Th$_2$CN (R-3m) by DFT (r2SCAN) => bulk modulus B 170 GPa
Zr$_2$CuGe$_4$ (Cmcm), (010)-oriented surface by DFT (r2SCAN) => surface energy γ 1.35 J/m²
Zr$_2$MoIn (Fm-3m) by DFT (r2SCAN) => net magnetization 0.00 μ_B/atom
BiCl3 (Pnma) by r²SCAN+rVV10 => atomic volume 26.0 Å³/atom; vs lab value: BiCl3 (Pna21): volume 27.58 Å³/atom (diffraction)
ZnAl$_2$Se$_2$S$_2$ (C2) by r²SCAN+rVV10 => ρ 3.66 g/cc, energy above the convex hull of competing phases 18 meV/atom, cohesive energy 4.04 eV per atom
Fe2AuGaTe4 (I-42m), (111) surface by r²SCAN+rVV10 => surface energy γ 0.43 J/m²
Mn$_2$Pd$_3$Sn (C2/m) by DFT (r2SCAN) => atomic volume 15.9 Å³/atom
CaPd2Si2 (I4/mmm) by DFT (r2SCAN) => ΔE$_f$ -0.81 eV per atom
C$_6$H$_6$O$_8$N$_4$ (P2$_1$/c) by hybrid DFT (HSE06) => calculated E$_g$ (direct) 5.99 eV
Ca2Pd3Cu (R-3m) by the RPA on formation and cohesion (on r²SCAN's orbitals) => cohesive energy in the random-phase approximation 3.46 eV per atom, RPA energy of formation ΔE$_f$ -0.612 eV per atom
Ca$_3$La(CN$_2$)$_2$F$_5$ (Cm) by DFT (r2SCAN) => ion-clamped dielectric constant (r²SCAN) 3.11
Sc$_5$AlSe$_4$ (I4/m), (310)-oriented surface by DFT (r2SCAN) => surface energy γ 0.59 J/m²